Formula	Symmetry	Case	Theory	Remark	Result	expt.
cubic Mo₆CuPt	#200	-	DFT-r2SCAN	doubtful	density of states N(E) averaged over approximately EF ± 0.4 eV 0.894 states/eV per atom	-
tetragonal Sc₅RhPd₄	#123	-	BEEF-vdW	-	density of states N(E) averaged over approximately EF ± 0.4 eV 0.727 states/eV per atom	-
tetragonal ScRh₂Ni	#123	Pt(Ni), 1 in 8	DFT-HSE06	-	density of states N(E) averaged over approximately EF ± 0.4 eV 0.682 states/eV per atom	-
tetragonal ScFeCo₂C	#123	-	DFT-HSE06	-	density of states N(E) averaged over approximately EF ± 0.4 eV 0.205 states/eV per atom; spin polarization near the Fermi level -14.33 %; largest on-site spin moment 2.522 μ_B	-
TaSi3C4	P3m1	B substituting for C (site 3 of 4), 1 in 16	DFT-r2SCAN	doubtful: the average over energy may be far from the value at the Fermi level itself, and can even change the other way	density of states N(E) averaged over approximately EF ± 0.4 eV 0.207 states/eV per atom	-
trigonal RhCo	#156	Ag(Rh) (site 5 of 7), 4.76% Ag	v2-sregTM	-	density of states N(E) averaged over approximately EF ± 0.4 eV 1.195 states/eV per atom; spin polarization near the Fermi level -24.09 %; total spin moment per cell 44.34 μ_B; largest on-site spin moment 1.993 μ_B	-
tetragonal CaNi₄Sb₂	#136	neutral V(Ni), 28-atom cell	DFT-PBEsol	-	density of states N(E) averaged over approximately EF ± 0.4 eV 0.873 states/eV per atom	-
rock-salt MnS	-	-	MS-PBEl	-	density of states N(E) averaged over approximately EF ± 0.4 eV 0.170 states/eV per atom; spin polarization near the Fermi level 49.91 %; largest on-site spin moment 4.514 μ_B	ordered moment 4.54 μB (powder, for Mn, 4.2 K, neutron diffraction)
orthorhombic CaZn₂Sb₂	#38	Sn(Sb) (8-fold site), 1 in 12	v2-sregTM	-	density of states N(E) averaged over approximately EF ± 0.4 eV 0.206 states/eV per atom	-
Fe2CoPd9	P4/mmm	-	DFT-r2SCAN	-	density of states N(E) averaged over approximately EF ± 0.4 eV 0.767 states/eV per atom; spin polarization near the Fermi level -45.48 %; largest on-site spin moment 3.575 μ_B	-
tetragonal Ba₈Bi₅Se	#82	neutral Heᵢ, 28-atom cell	DFT (LDA)	-	density of states N(E) averaged over approximately EF ± 0.4 eV 0.664 states/eV per atom	-
hexagonal Zr₅BSn₃	#193	neutral V(Zr) (17-fold site), 36-atom cell	r2SCAN+SOC	-	density of states N(E) averaged over approximately EF ± 0.4 eV 0.607 states/eV per atom	-
rhombohedral MgFeSn₂O₆	#146	neutral Sn(Fe), 40-atom cell	DFT-PBEsol	-	density of states N(E) averaged over approximately EF ± 0.4 eV 0.276 states/eV per atom; spin polarization near the Fermi level -94.50 %; total spin moment per cell 12 μ_B; largest on-site spin moment 3.431 μ_B	-
tetragonal YPt₂Zn	#123	neutral Zn(Y), 32-atom cell	DFT-HSE06	-	density of states N(E) averaged over approximately EF ± 0.4 eV 0.219 states/eV per atom	-
orthorhombic Y₂Pt	#62	-	AM05	-	density of states N(E) averaged over approximately EF ± 0.4 eV 0.948 states/eV per atom	-
monoclinic Si₂C	#8	-	vdW-DF3-opt1	-	density of states N(E) averaged over approximately EF ± 0.4 eV 0.116 states/eV per atom	-
V2MoAu	P4/mmm	Zn substituting for Au, 1 in 8	DFT-PBEsol	-	density of states N(E) averaged over approximately EF ± 0.4 eV 1.040 states/eV per atom	-
monoclinic ZrTi₃V₂C₆	#12	-	r2SCAN+D3(BJ)-ATM+SOC	-	density of states N(E) averaged over approximately EF ± 0.4 eV 0.347 states/eV per atom	-
Sc3Cu2Ga3	Cmcm	Ge substituting for Ga (10-fold site), 1 in 18	DFT-r2SCAN	-	density of states N(E) averaged over approximately EF ± 0.4 eV 0.552 states/eV per atom	-
orthorhombic Pd₆Au₅Zn	#71	Pt(Au) (site 2 of 3), 4% Pt	DFT-PBEsol	-	density of states N(E) averaged over approximately EF ± 0.4 eV 0.763 states/eV per atom	-
trigonal Fe₂Ni₇	#162	-	HSEsol	doubtful: the cells may be in different spin or electronic states, so their differences needn't come from the stated change	density of states N(E) averaged over approximately EF ± 0.4 eV 0.371 states/eV per atom; spin polarization near the Fermi level -50.03 %; largest on-site spin moment 3.277 μ_B	-
tetragonal Yb₂FeS₄	#141	-	BEEF-vdW	4f moments left out	density of states N(E) averaged over approximately EF ± 0.4 eV 0.428 states/eV per atom; spin polarization near the Fermi level -97.87 %; largest on-site spin moment 3.218 μ_B	-
rhombohedral SrRu₂IrGa₄	#166	Pt(Ir), 1 in 4	DFT-HSE06	-	density of states N(E) averaged over approximately EF ± 0.4 eV 0.386 states/eV per atom	-
tetragonal Fe₆Co₂Pd₃Ni	#99	-	DFT-PBEsol	-	density of states N(E) averaged over approximately EF ± 0.4 eV 0.846 states/eV per atom; spin polarization near the Fermi level -56.54 %; largest on-site spin moment 2.971 μ_B	-